First-principles data

Crystal, Space group, Case, Theory, Remark, Result, measured
WZ indium monophosphide, -, "(10-10) surface, 7.3 Å film", PBE+D3(BJ), -, calculated direct band gap 1.256 eV, "InP (P63mc): band gap 1.42 eV (nanostructure, 300 K, photoluminescence)"
trigonal Ta3Nb2VN6, "P31m, #157", -, AM05, -, calculated band-gap energy 0.00 eV, -
Pt2Si3, P63/mmc, "neutral Si-on-Pt antisite, 30-atom cell", DFT (PBE), -, mean outward displacement of first-shell atoms from the defect site 0.047 angstrom; largest displacement of a host atom 0.338 angstrom, -
Na2MnTa3O8, R3m, -, r2SCAN meta-GGA, -, maximum site-projected spin moment 4.302 μ_B, -
tetragonal Nb4CoSi, "P4/mcc, #124", -, DFT (PBE), -, crystal density 7.919 g cm⁻³; mean nearest-neighbor separation 2.565 angstrom; length of lattice vector a 6.193 angstrom; lattice parameter c 5.015 angstrom; mean Co–neighbor distance (10 nearest neighbors) 2.577 angstrom, -
ZnSiSb2, R3m, "Ga substituting for Zn, 1 in 7", optB88-vdW, doubtful: it includes the strain energy of another functional's geometry, energy of substitution -0.30 eV, -
2H-stannic sulfide, "P-3m1, #164", "isolated sheet, 2 layers", optB86b-vdW, -, electron effective mass m* 0.39 m0, -
Li2SrGeS4, I-42m, -, DFT (PBEsol), -, length of lattice vector a 6.524 angstrom; lattice parameter c 7.671 angstrom; crystal density 3.075 g cm⁻³; mean nearest-neighbor separation 2.381 angstrom; mean Li–neighbor distance (4 nearest neighbors) 2.445 angstrom, "a = 6.542, c = 7.751 Å (293 K, diffraction), density 3.027 g/cm³ (tetragonal, calculated from X-ray cell)"
tetragonal CaNi2P2, "I4/mmm, #139", "(100) surface, 5.8 Å film", PET-OMAD-S (machine-learned potential), -, γ_surf 1.29 J m-2, -
orthorhombic Zr3CN2, "Immm, #71", "(010) surface, 6.9 Å film", DFT (PBEsol), -, electron work function 2.67 eV, -
trigonal InGa5P2As4, "P3m1, #156", "Ge_Ga defect (site 5 of 5), 1 in 15", PET-OMat-S (machine-learned potential), -, energy of substitution 0.99 eV, -
HfGe2Si3N8, Pm, -, HSE06@PBE, -, calculated band-gap energy 4.12 eV, -
trigonal MgZnO2, "P3m1, #156", "(11-20) surface, 8.2 Å film", DFT (PBEsol), -, mean nearest-neighbor separation 1.923 angstrom; film thickness (nucleus to nucleus) 6.579 angstrom; closest atom–atom distance 1.867 angstrom, -
tetragonal boron monoarsenide, "I-4m2, #119", "Vac_B^{0} defect, under -0.8% of biaxial strain in the (001) plane, 32-atom cell, B-rich", DFT (PBEsol), doubtful: it includes the strain energy of another functional's geometry, defect formation enthalpy ΔHf 2.48 eV, -
trigonal Cd2SeTe, "P3m1, #156", "(11-20) surface, 6.7 Å film", DFT (PBEsol), -, calculated band-gap energy 1.71 eV, -
rhombohedral PbSnSSe, "R3m, #160", -, PET-OMat-S (machine-learned potential), without LO-TO splitting, highest phonon wavenumber at q = 0 (without LO–TO splitting) 179 cm^-1, -